First-principles data

SrLaNi3CuP4 (No. 25) by r²SCAN → bulk modulus 48 GPa
BeTe (P63mc) by r²SCAN → bulk modulus 59 GPa; vs measured: BeTe (zinc blende (B3), F-43m): bulk modulus 66.8 GPa (powder, 300 K)
NaOH·H2O (No. 9) by r²SCAN → bulk modulus 24 GPa
YbTh(PO4)2 (No. 7) by r²SCAN → bulk modulus 116 GPa
MgV3N4 (No. 166) by r²SCAN → bulk modulus 244 GPa
Pb2Nd2O7 (Fd-3m) by r²SCAN → bulk modulus 153 GPa
Pa2C2O (No. 164) by r²SCAN → bulk modulus 170 GPa
CaTa4O11 (P6322) by r²SCAN → bulk modulus 189 GPa